| formula | symmetry | case | method | remark | result | experiment |
|---|---|---|---|---|---|---|
| Au3NbTa | Cmcm | - | DFT-PBEsol | - | calculated band gap 0.0 eV | - |
| RhV | P2/m | +1% (001) biaxial strain | DFT (LDA) | - | volume 13 Å³ per atom | unstrained RhV (P4/mmm): volume 13.58 Å³/atom (diffraction) |
| ZrS (zirconium monosulfide) | P4/nmm | +0.8% (110) biaxial strain | rSCAN | - | volume 18 Å³ per atom | unstrained ZrS (P4/nmm): volume 19.88 Å³/atom (diffraction) |
| RhPt2Zn | Cmmm | - | HSEsol | without LO-TO splitting | highest zone-center phonon 243 cm⁻¹ | - |
| Ga6InP7 | R3m | - | r2SCAN+D3(BJ)-ATM | - | formation energy -0.5 eV per atom | - |
| ordered Mg0.5Zn0.5S0.75Se0.25 | Pm | +1.6% strain along [010], no Poisson relaxation | r2SCAN0 | - | calculated band gap 4.4 eV | - |
| AuNb7 | P4/mmm | - | MACE-MPA-0 (machine-learned potential) | - | volume 18 Å³ per atom | - |
| ordered Zr0.25Ti0.75Si | Cm | ε_[100] = -1%, uniaxial | DFT (r2SCAN) | - | density of states within about 0.2 eV of the Fermi level 0.367 states/eV per atom; energy relative to the unstrained cell 0.852 meV/atom; uniaxial stress, positive in tension -1.709 GPa | - |
| GaPPt5 | P4/mmm | -4.5% strain along [110], no Poisson relaxation | rev-vdW-DF2 | - | density of states within about 0.2 eV of the Fermi level 0.195 states/eV per atom; energy relative to the unstrained cell 44.97 meV/atom; uniaxial stress, positive in tension -22.59 GPa | - |
| ordered In0.8Al0.2P0.6Sb0.4 | Imm2 | - | r2SCAN+D3(BJ)+SOC | - | calculated band gap 0.4 eV | - |
| ordered Hf0.5Zr0.5GeO4 | Cm | pressure: 5 GPa | r2SCANh+SOC | - | calculated band gap 5.5 eV | - |
| OP2Zr2 | C2/m | - | hybrid DFT (HSE06) | doubtful: it includes the strain energy of another functional's geometry | formation energy -1.8 eV per atom | - |
| ordered In0.2Ga0.8N | I-4 | - | DFT-PBEsol | doubtful | static dielectric constant 11 | - |
| Ir2SnY | I4/mmm | - | DFT (r2SCAN) | - | formation energy -0.6 eV per atom | - |
| MgPb2Br5Cl | Cm | - | DFT-PBEsol | - | static dielectric constant 13 | - |
| CGe5Si2 | P3m1 | - | DFT (LDA) | without LO-TO splitting | highest zone-center phonon 758 cm⁻¹ | - |
| ReAlSi | I4mm | - | SevenNet-0 (machine-learned potential) | - | formation energy -0.4 eV per atom | - |
| Cl3GeNa | R3c | - | GAM | - | electron effective mass 1.03 electron masses | - |
| F6HgIn2Mn | Fm-3m | - | OFR2 | - | magnetic moment 0.3 μB per atom | - |
| Ge3SiSn2 | P3m1 | - | hybrid DFT (HSE06) | - | volume 26 Å³ per atom | - |
| GaAl4AsSb4 | R3m | +1.5% biaxial strain in the (0001) plane | PET-MAD-S 1.6 (machine-learned potential) | - | volume 29 Å³ per atom | - |
| LiSrAs | P63/mmc | - | HSE06+BSE | - | median energy of the optical transitions 3.427 eV | - |
| Cd3Se2Te | P3m1 | +1.5% (0001) biaxial strain | bond-order (force field) | without LO-TO splitting | highest zone-center phonon 214 cm⁻¹ | - |
| ordered Ga0.2Al0.8Sb | I-4m2 | - | TPSS | - | hole mass (harmonic mean over directions) 0.199 m_e | - |